radium palladium oxide RaPdO3 (space group P63mc), neutral point defect V_Pd, 30 atoms/cell
functional: PBEsol
remark: doubtful: the moment doesn't fit the electron count, so bands are partly filled on this k-mesh
computed max. energy gap near EF: 1.362 eV
computed energy separation between the highest filled and lowest empty states: 0.000 eV

intermetallic RbMg4Bi3 (space group P4/mmm), point defect Sr_Rb, on 1 of 4 sublattice sites
functional: r²SCAN
computed max. energy gap near EF: 0.610 eV
computed energy separation between the highest filled and lowest empty states: 0.000 eV

wurtz-kesterite Li2CoSnS4, neutral point defect V_S (site 1 of 4), 32 atoms/cell
functional: HSE06
computed max. energy gap near EF: 2.515 eV
computed energy separation between the highest filled and lowest empty states: 2.515 eV
net magnetic moment of the simulation cell (spin only): 12 μB
highest spin moment of any atom: 2.592 μB
measured: undoped Li2CoSnS4 (monoclinic, Pc): band gap = 2.42 eV

Na2SiTeO6 (space group R3)
functional: DD-r2SCANH
computed max. energy gap near EF: 7.367 eV
computed energy separation between the highest filled and lowest empty states: 7.367 eV

CdClI, point defect Br_Cl in a sheet, on 1 of 12 sublattice sites
functional: r²SCAN
computed max. energy gap near EF: 3.396 eV
computed energy separation between the highest filled and lowest empty states: 3.396 eV

KLaGeS4 (space group P21), neutral point defect Ge_S (site 4 of 4), 28 atoms/cell
functional: HSE06
remark: doubtful
computed max. energy gap near EF: 1.550 eV
measured: undoped KLaGeS4 (monoclinic, P21): band gap = 3.4 eV

Sr2ScO3Cl (space group P4/nmm)
functional: HSE06
computed max. energy gap near EF: 5.468 eV
computed energy separation between the highest filled and lowest empty states: 5.468 eV

GeS2 (space group P42/nmc), Mg substituting for Ge, 1 in 8
functional: HSE06+D3(BJ)
computed max. energy gap near EF: 2.088 eV
computed energy separation between the highest filled and lowest empty states: 0.000 eV
measured: undoped GeS2 (amorphous, glass): optical gap = 3.2 eV (approximate)

AgCuZnSiTe4 (space group I-4), point defect Ga_Si, on 1 of 4 sublattice sites
functional: HSE06
computed max. energy gap near EF: 0.852 eV
computed energy separation between the highest filled and lowest empty states: 0.000 eV

minium (lead tetroxide), point defect Se_O (site 2 of 2), on 1 of 16 sublattice sites
functional: rSCAN
computed max. energy gap near EF: 1.431 eV
computed energy separation between the highest filled and lowest empty states: 1.431 eV
measured: undoped Pb3O4 (red lead, P42/mbc): band gap = 2.14 eV

ordered CdS0.25Te0.75 (space group Pmm2), point defect Cl_Te (site 2 of 2), on 1 of 12 sublattice sites
functional: HSE06
computed max. energy gap near EF: 1.209 eV
computed energy separation between the highest filled and lowest empty states: 0.000 eV

InGaPAs (space group P-4m2), point defect Sb_P (next to 4 In), on 1 of 8 sublattice sites
functional: evGW@r2SCAN
computed max. energy gap near EF: 1.026 eV
computed energy separation between the highest filled and lowest empty states: 1.026 eV

TlSbO3 (space group R-3)
functional: HSE06
computed max. energy gap near EF: 3.534 eV
computed energy separation between the highest filled and lowest empty states: 3.534 eV

wurtzite gallium monoarsenide (space group P63mc), point defect Mo_Ga, on 1 of 18 sublattice sites
functional: DD-r2SCANH
computed max. energy gap near EF: 0.589 eV
net magnetic moment of the simulation cell (spin only): 1 μB
highest spin moment of any atom: 0.809 μB
measured: undoped GaAs (sphalerite, F-43m): band gap = 1.43 eV (at Γ)

Na3WO4Cl (space group P4/nmm), P substituting for O, 1 in 16
functional: CAM-B3LYP
remark: doubtful
computed max. energy gap near EF: 4.576 eV

chromium titanium oxide Cr2TiO4 (space group C2/c), neutral point defect V_O, 28 atoms/cell
functional: HSE06
computed max. energy gap near EF: 2.485 eV
computed energy separation between the highest filled and lowest empty states: 2.485 eV
net magnetic moment of the simulation cell (spin only): 0.000 μB
highest spin moment of any atom: 3.229 μB

Ge7S2Se2Te3 (space group Cm), neutral Se vacancy (site 1 of 2), 56-atom cell
functional: HSE06
computed max. energy gap near EF: 0.725 eV
computed energy separation between the highest filled and lowest empty states: 0.725 eV

In5Al3PSb7 (space group Pm), neutral In vacancy (site 4 of 5), 32-atom cell
functional: HSE06
computed max. energy gap near EF: 0.374 eV
computed energy separation between the highest filled and lowest empty states: 0.000 eV

ordered In0.125Al0.875N (space group Pm), point defect P_N (site 2 of 8), on 1 of 16 sublattice sites
functional: DD-r2SCANH
computed max. energy gap near EF: 3.962 eV
computed energy separation between the highest filled and lowest empty states: 3.962 eV

Be3ZnS2Se2 (space group Cmm2), neutral point defect Se_Be (site 2 of 2), 32 atoms/cell
functional: PBEsol
computed max. energy gap near EF: 1.093 eV
computed energy separation between the highest filled and lowest empty states: 1.093 eV

In4Ga2Te3Se3 (space group Cm), point defect As_Te (next to 2 Ga and 1 In), on 1 of 9 sublattice sites
functional: r2SCAN+D4
computed max. energy gap near EF: 0.543 eV
computed energy separation between the highest filled and lowest empty states: 0.000 eV

Al2Ge2O7 (space group P21/m), neutral point defect V_O (site 5 of 5), 44 atoms/cell
functional: HSE06
computed max. energy gap near EF: 3.423 eV
computed energy separation between the highest filled and lowest empty states: 3.423 eV

ordered Ge0.2Si0.8C (space group C2), point defect Sn_Ge, on 1 of 4 sublattice sites
functional: HSE06
computed max. energy gap near EF: 1.486 eV
computed energy separation between the highest filled and lowest empty states: 1.486 eV

Sr2CuP2O8 (space group C2/m), point defect As_P, on 1 of 4 sublattice sites
functional: Hartree-Fock
remark: not the ground state; doubtful
computed max. energy gap near EF: 13.95 eV

Rb2CoS2 (space group Ibam)
functional: HSE06
remark: not the ground state
computed max. energy gap near EF: 2.833 eV
computed energy separation between the highest filled and lowest empty states: 2.833 eV
highest spin moment of any atom: 2.595 μB

Rb2K4SbBi (space group P-6m2), Sr substituting for Rb (next to 3 Bi and 6 K), 12.5% Sr
functional: r²SCAN
remark: doubtful
computed max. energy gap near EF: 0.257 eV

Rh2O3(II)-type aluminium oxide, point defect Cd_Al, on 1 of 16 sublattice sites
functional: HSE06
computed max. energy gap near EF: 5.529 eV
computed energy separation between the highest filled and lowest empty states: 0.738 eV
net magnetic moment of the simulation cell (spin only): 1 μB
highest spin moment of any atom: 0.246 μB
measured: undoped Al2O3 (R-3c): band gap = 8.8 eV

cesium vanadium iodide CsVI3 (space group P63/mmc)
functional: SOGGA11-X
remark: not the ground state
computed max. energy gap near EF: 5.863 eV
computed energy separation between the highest filled and lowest empty states: 5.863 eV
highest spin moment of any atom: 2.697 μB
measured: ordered moment = 1.6 μB (CsNiCl3 type, for V, extrapolated to 0 K)

Rb2N3I (space group P4/mbm), point defect Se_I, on 1 of 8 sublattice sites
functional: TPSSh
computed max. energy gap near EF: 3.061 eV
computed energy separation between the highest filled and lowest empty states: 1.291 eV
net magnetic moment of the simulation cell (spin only): 1 μB

CsCdVCl6 (space group P312)
functional: r²SCAN
remark: doubtful: the run may have ended in a false, metastable or unconverged electronic or spin state
computed max. energy gap near EF: 2.215 eV
computed energy separation between the highest filled and lowest empty states: 0.000 eV

Pb6Sn2Se7Te (space group Pm), S substituting for Se (site 4 of 7), 1 in 14
functional: HSE06
computed max. energy gap near EF: 0.649 eV
computed energy separation between the highest filled and lowest empty states: 0.649 eV

RhTaO4 (space group P2/c)
functional: HSE06
computed max. energy gap near EF: 2.311 eV
computed energy separation between the highest filled and lowest empty states: 2.311 eV